We ran MACE-MPA-0 (machine-learned potential) on Au2Cu2Sn (I4mm) and found that its volume is 16.9 Å³ per atom. We ran MS-B86bl on beta-TeO3 ((11-20) plane strained biaxially by -4.5%) and found that its volume is 11.2 Å³ per atom. As measured, unstrained TeO3 (R-3c) has a volume of 11.35 Å³/atom (diffraction). When SnNbSr2O6 (I4/m) is calculated with r2SCAN meta-GGA, the volume is 13.6 Å³ per atom. When In2Au (P4/mmm) is calculated with LAK, the volume is 26.4 Å³ per atom. In the lab, In2Au (Fm-3m) shows a volume of 22.91 Å³/atom (diffraction). We ran SevenNet-0 (machine-learned potential) on wurtzite GaP (P63mc) (at 0.5 GPa) and found that its volume is 20.7 Å³ per atom. Experiment gives GaP (F-43m) at ambient pressure a volume of 20.24 Å³/atom (diffraction). When PdAg (P3m1) is calculated with HSEsol+SOC, the volume is 15.5 Å³ per atom. When Pb2BaF6 (Immm) is calculated with PET-MAD-S 1.6 (machine-learned potential), the volume is 18.2 Å³ per atom. When AgCuZr (I4mm) is calculated with DFT (PBEsol), the volume is 16.6 Å³ per atom.